β-MoB2 (R-3m): theory against experiment

### Thermal expansion at 300 K
| source | value | notes |
|---|---|---|
| r2SCAN | 4.8 10⁻⁶/K | calculated |
| expt. | 5.8 10⁻⁶/K | in the basal plane, 300 K, high-temperature X-ray powder diffraction |

### Density
| source | value | notes |
|---|---|---|
| PBE | 7.095 g/cm³ | calculated |
| PBEsol | 7.226 g/cm³ | calculated |
| r²SCAN+rVV10 | 7.16 g/cm³ | calculated |
| r2SCAN | 7.14 g/cm³ | calculated |
| expt. | 7.12 g/cm³ | rhomb |

### Lattice constant a
| source | value | notes |
|---|---|---|
| r2SCAN | 3.014 Å | calculated |
| PBE | 3.015 Å | calculated |
| PBEsol | 3.003 Å | calculated |
| expt. | 3.012 Å | powder XRD |

### Lattice constant c
| source | value | notes |
|---|---|---|
| r2SCAN | 20.88 Å | calculated |
| PBEsol | 20.8 Å | calculated |
| PBE | 20.95 Å | calculated |
| expt. | 20.971 Å | - |
| expt. | 20.94 Å | powder XRD |

### Bulk modulus
| source | value | notes |
|---|---|---|
| PBE | 300 GPa | calculated |
| r²SCAN+rVV10 | 315 GPa | calculated |
| r2SCAN | 312 GPa | calculated |
| expt. | 299 GPa | powder, synchrotron XRD in a diamond anvil cell |